{"compound": "Sn3O5Te", "space_group": "No. 4", "method": "r2SCAN+rVV10", "volume [Å³ per atom]": 16.2}
{"compound": "CuCr2O6", "space_group": "No. 136", "method": "r2SCAN+U+rVV10", "volume [Å³ per atom]": 9.4}
{"compound": "SrCaGe", "space_group": "Pnma", "method": "r²SCAN", "volume [Å³ per atom]": 30.5, "experimental value": "volume = 30.77 Å³/atom (diffraction)"}
{"compound": "BiNbSbSe6", "space_group": "P3m1", "method": "r2SCAN+rVV10", "volume [Å³ per atom]": 25.6}
{"compound": "β-NaFeO2-type zinc germanium dinitride", "method": "HSE", "volume [Å³ per atom]": 11.4, "experimental value": "volume = 11.40 Å³/atom (diffraction)"}
{"compound": "ScNbN2", "space_group": "No. 160", "method": "r²SCAN", "volume [Å³ per atom]": 11.0}
{"compound": "YbYI5", "space_group": "No. 12", "method": "r2SCAN+rVV10", "volume [Å³ per atom]": 40.9}
{"compound": "Mn4Al2B4PoO12", "space_group": "No. 121", "method": "r2SCAN+U", "volume [Å³ per atom]": 12.2}
{"compound": "elemental gallium", "space_group": "No. 63", "method": "r²SCAN", "volume [Å³ per atom]": 20.0, "experimental value": "Ga (Cmce): volume = 19.47 Å³/atom (diffraction)"}
{"compound": "Ag2Ir2O5", "space_group": "No. 12", "method": "r²SCAN", "volume [Å³ per atom]": 11.9}
{"compound": "AgFeO(SeO3)", "space_group": "No. 2", "method": "r2SCAN+U+rVV10", "volume [Å³ per atom]": 13.3}
{"compound": "InSnBSe5", "space_group": "P-1", "method": "r2SCAN+rVV10", "volume [Å³ per atom]": 25.0}